[evGW0@r²SCAN] SrIn2Se4 (I422), on the lattice of CaIn2Se4: calculated lowest direct bandgap = 3.249 eV
[PBE0-1/3+SOC] MgZn4Te5 (I-4m2): calculated lowest direct bandgap = 3.183 eV
[HSE06 hybrid DFT] half-Heusler IrNbSn, biaxial ε∥ = -1.6%, (001) plane: calculated lowest direct bandgap = 1.673 eV
[GW (G₀W₀@r²SCAN)] Al2CS (P-4m2): calculated lowest direct bandgap = 2.466 eV
[WC] MgPb3S3Se (R3m): calculated lowest direct bandgap = 0.555 eV
[r2SCAN meta-GGA] orthorhombic GeHfO₈Ti₂ (Imm2, no. 44): calculated lowest direct bandgap = 2.022 eV
[PBE0-1/3] wurtz-stannite Ag₂CdS₄Si: calculated lowest direct bandgap = 3.567 eV [expt.: band gap 2.56 eV (powder, diffuse reflectance)]
[evGW0@r²SCAN] Cd8S6TeSe (Pm): calculated lowest direct bandgap = 1.964 eV